Computed values

magnesium gallium selenide in I-4; PBEsol; θD^el 232.2 K
barium aluminosilicate in P-3; r2SCAN; unit-cell parameter a 5.301 Å; lattice parameter c 7.814 Å; ρ 3.279 g/cc; mean nearest-neighbour (NN) spacing 1.722 Å; vs measured: a = 5.25, c = 7.84 Å (X-ray diffraction); BaAl2Si2O8 (celsian, C2/c): density = 3.4 g/cm³ (specific gravity)